Benchmark for hexagonal InN

Bulk modulus. Calculations give 129.2 GPa with PET-OMAD-S (machine-learned potential), 145 GPa with PBE0, 142.6 GPa with r2SCAN+D3(BJ), 139.8 GPa with r²SCAN, 132.5 GPa with AM05, 134 GPa with LAK, 112.7 GPa with MACE-MPA-0 (machine-learned potential), 121.3 GPa with GGA-PBE, 146 GPa with r2SCANh, 144.4 GPa with DFT-LDA, 144 GPa with HSE, 135.2 GPa with GGA-PBEsol, 120.4 GPa with MACE-MPA-0+D3(BJ) (machine-learned potential) and 128.9 GPa with PBE+D3. Experiment gives 139 GPa (wurtzite, X-ray), 125 GPa (wurtzite, X-ray diffraction), 144 GPa (wurtzite, X-ray diffraction) and 125.5 GPa (powder, x-ray diffraction in a diamond-anvil cell).

Band gap. Calculations give 0.69 eV with HSE, 0.81 eV with mBJ, 0.00 eV with GGA-PBE, 3.47 eV with M05-2X, 1.35 eV with PBE0, 0.90 eV with GW (G0W0@HSE06), 0.00 eV with rSCAN, 0.62 eV with HLE16, 0.00 eV with GGA-PBEsol, 0.00 eV with PBE+D3, 0.00 eV with revPBE+D3(BJ), 1.35 eV with PBE0+D3(BJ)+SOC, 0.00 eV with revPBE+D3 and 0.71 eV with HSE06+D3(BJ). In the lab it is 0.7 eV (photoluminescence), 0.69 eV, 0.72 eV and 0.68 eV (300 K, direct).

Debye temperature. Calculations give 368 K with rVV10, 380.2 K with DFT-LDA, 355 K with revTPSS, 394 K with HSE06+D3, 380 K with r2SCAN+rVV10, 400 K with PBE0, 374 K with GGA-PBEsol, 383.8 K with r²SCAN, 376.5 K with PET-MAD-S 1.6 (machine-learned potential), 367 K with vdW-DF2, 368.7 K with PBE+D3(BJ), 363 K with revPBE+D3, 399 K with HSE and 372.3 K with GGA-PBE. In the lab it is 674 K (300 K) and 660 K (298 K).